{"formula": "F-43m InP(110) on P63/mmc SrIn2P2(10-10)", "xc": "r2SCAN+rVV10", "W_sep [J m⁻²]": 0.824, "shortest film–substrate distance [angstrom]": 2.55, "dipole-induced potential shift at the interface [eV]": 1.02}
{"formula": "tetragonal Ga₂AsP (112) [zincblende (110)]/tetragonal HfSiO₄ (101)", "xc": "r2SCAN+rVV10", "W_sep [J m⁻²]": 0.593, "shortest film–substrate distance [angstrom]": 1.97, "dipole-induced potential shift at the interface [eV]": 0.470}
{"formula": "rhombohedral CaSnF₆ (01-12) on top of 4H SiC (10-10)", "xc": "r2SCAN+rVV10 with HSE06 band edges", "VBM of the film relative to the substrate [eV]": -4.65, "CBM of the film relative to the substrate [eV]": 0.180}
{"formula": "AlIn₃N₄", "sg": "#8", "xc": "hybrid DFT (HSE06)", "N_v*K* (electrons, HSE06)": 0.9, "HSE06 conduction-band effective mass in the light-mass direction [m_0]": 0.14, "effective mass m* of electrons along the axis of largest mass from the HSE06 hybrid functional [m_0]": 0.16, "assured electron complexity factor (HSE06)": 0.9, "assured electron density-of-states effective mass (HSE06) [m_0]": 0.14, "minimum vertical separation between the two lowest conduction bands near the CBM (HSE06, up to 5 eV) [eV]": 3.10}
{"formula": "trigonal SrMg₂As₂ (10-11)/tetragonal AgInS₂ (110)", "xc": "r2SCAN+rVV10", "W_sep [J m⁻²]": 0.705, "shortest film–substrate distance [angstrom]": 2.39, "dipole-induced potential shift at the interface [eV]": -1.65}
{"formula": "bilayer with HfSSe on top of In2Se3-tet", "xc": "r2SCAN+rVV10 with HSE06 band edges", "remark": "this method failed a lab check: barrier for holes", "VBM of the bottom layer relative to the top layer [eV]": 0.668}
{"formula": "orthorhombic KCuO₂ (010) contacted by tetragonal In (101)", "xc": "r2SCAN+rVV10 with HSE06 band edges", "remark": "this method failed a lab check: a barrier's change between two metals on one substrate", "Φ_Bn [eV]": 0.690, "Φ_Bp [eV]": 2.25}
{"formula": "bilayer with ScOBr on top of MgPSe₃", "xc": "r2SCAN+rVV10 with HSE06 band edges", "CBM of the top layer relative to the bottom layer [eV]": 0.249}
{"formula": "P63/mmc Er(0001) on I-42d ZnSnSb2(101)", "xc": "r2SCAN+rVV10", "shortest film–substrate distance [angstrom]": 2.81, "dipole-induced potential shift at the interface [eV]": -1.03}
{"formula": "In2Si2O7", "sg": "C2/m", "xc": "DFT (r2SCAN)", "V/N [Å³/atom]": 12.0, "observed": "volume = 11.89 Å³/atom (300 K, diffraction)"}
{"formula": "bilayer with CdCl₂ on top of PdSe₂", "xc": "r2SCAN+rVV10 with HSE06 band edges", "remark": "this method failed a lab check: barrier for holes", "VBM of the bottom layer relative to the top layer [eV]": 2.97}
{"formula": "I4/mcm Nb5Si3(100) on Fm-3m TaN(100)", "xc": "r2SCAN+rVV10", "W_sep [J m⁻²]": 3.12, "shortest film–substrate distance [angstrom]": 2.16, "Φ(film) − Φ(substrate) [eV]": 0.789}